Simulation summary

Compound; Space group; Case; Theory; Remark; Result; experiment
TaP; P63/mmc, hexagonal; -; PBEsol; -; volume 15 Å³/atom; -
Zr2Hf2C3N; R3m, rhombohedral; uniaxial [0001] strain of +0.75%; LDA; -; density of states within about 0.2 eV of the Fermi level 0.161 states/eV per atom; -
ZnMgO2; P-4m2, tetragonal; +2.4% biaxial strain parallel to (001); MACE-MPA-0 (machine-learned potential); -; volume 12 Å³/atom; -
ReMgSr2O6; Fm-3m, cubic; -; PBE; -; "lattice constant a 7.957 Å; density 6.351 g/cm³; mean distance to the nearest neighbour 2.115 Å"; -
AlBN2; Cm, monoclinic; -; r²SCAN; -; calculated band gap 3.6 eV; -
CaGe; Cmcm; -; LDA; -; "density of states within about 0.2 eV of the Fermi level 0.430 states/eV per atom; mean Fermi velocity 4.285 10⁵ m/s"; -
Ag3In; Pm-3m; on the lattice of Cd3In; PBEsol; doubtful; mean Fermi velocity 11.05 10⁵ m/s; -
α-MoSi2; I4/mmm, tetragonal; external pressure of 3 GPa; PET-OMAD-S (machine-learned potential); -; volume 13 Å³/atom; MoSi2 (I4/mmm) at ambient pressure: volume 13.42 Å³/atom (diffraction)
CaCu5-type Co5La; -; -; rev-vdW-DF2; -; magnetic moment 1.1 μB/atom; saturation moment per atom 1.18 μB (CaCu5 type)
MoWSSe3; P3m1, trigonal; -; r²SCAN+rVV10; doubtful: it includes the strain energy of another functional's geometry; formation energy -0.7 eV/atom; -
Co9NbTaTi; P4mm, tetragonal; -; PBE; -; density of states within about 0.4 eV of the Fermi level 1.193 states/eV per atom; -
MoSeTe; -; sheet, +1.5% uniaxial strain in its plane, at right angles to a shortest lattice vector; PBE; doubtful; ionization potential 5.5 eV; -
NiCoFe2; P4/mmm, tetragonal; shear strain of +4.5% between the [001] and [100] directions; PBEsol; doubtful; magnetic moment 1.9 μB/atom; -
γ-AlTi; -; -; PBEsol; -; volume 16 Å³/atom; -
SiSn; R3m; -; rSCAN; doubtful; density of states within about 0.2 eV of the Fermi level 0.110 states/eV per atom; -
CrAgRb2F6; Fm-3m, cubic; -; SevenNet-l3i5 (machine-learned potential); -; "shear modulus (Hill average) 11.48 GPa; Young's modulus (Hill average) 31.55 GPa; elastic constant C11 59.09 GPa; elastic constant C12 33.11 GPa; elastic constant C44 10.57 GPa"; -
HgCdS2; P3m1, trigonal; uniaxial [11-20] strain of -1%; LDA; -; "energy relative to the unstrained cell 0.348 meV/atom; uniaxial stress, positive in tension -0.458 GPa"; -
β-Sb2Te3; C2/m, monoclinic; -; PBE+D4; -; formation energy -0.1 eV/atom; Sb2Te3 (R-3m): formation enthalpy -59.05 kJ/mol (powder, 298 K, EMF with glycerol electrolyte)
LiRuZn2; Fm-3m; -; PBE; -; "density of states within about 0.2 eV of the Fermi level 0.465 states/eV per atom; mean Fermi velocity 5.042 10⁵ m/s; shear modulus (Hill average) 38.26 GPa; Young's modulus (Hill average) 102.7 GPa; elastic constant C11 126.0 GPa; elastic constant C12 99.20 GPa"; -
W2Se3Te; Imm2, orthorhombic; (010)-plane biaxial strain: -3.6%, cell clamped out of plane; PBE+D3(BJ); -; "hole mass (harmonic mean over directions) 0.872 m_e; energy relative to the unstrained cell 40.42 meV/atom; mean in-plane stress, positive in tension -9.187 GPa"; -
Sr2AlTaO6; P4/mmm; +0.5% biaxial strain in the (001) plane; PBE; -; volume 12 Å³/atom; -
Sn2CaSrO6; P4/mmm, tetragonal; -; PBE; -; calculated smallest direct gap 1.226 eV; -
CdSnS2; P-6m2, hexagonal; -; rev-vdW-DF2; -; volume 30 Å³/atom; -
ZnEuS2; R-3m, rhombohedral; -; MACE-MPA-0 (machine-learned potential); -; "shear modulus (Hill average) 15.17 GPa; Young's modulus (Hill average) 42.21 GPa; elastic constant C11 89.67 GPa; elastic constant C12 59.15 GPa; elastic constant C13 45.33 GPa; elastic constant C33 103.8 GPa"; -
Ni3Fe2Mn; C2/m, monoclinic; -1.5% biaxial strain parallel to (100); BLYP; -; calculated band gap 0.0 eV; -
L10 NiFe; P4/mmm; -; PBE; -; volume 11 Å³/atom; volume 11.49 Å³/atom (diffraction)
CsKGe2Br6; Pm; -; r²SCAN; doubtful; hole mass (harmonic mean over directions) 2.580 m_e; -
MnLi2O2F; Cc, monoclinic; (001)-plane biaxial strain: +2%, cell clamped out of plane; r²SCAN; -; largest spin moment on one atom 3.353 μB; -
Bi2S3; -; two-dimensional crystal; HSE06@PBE; -; electron affinity 5.2 eV; -
AlLuO3; C2/m, monoclinic; -; RPBE; -; calculated smallest direct gap 4.272 eV; -
AlY3P4; Pm-3m, cubic; -; WC; -; calculated band gap 0.0 eV; -
Sn2ThO6; P-31m, trigonal; -; BLYP; -; calculated band gap 3.5 eV; -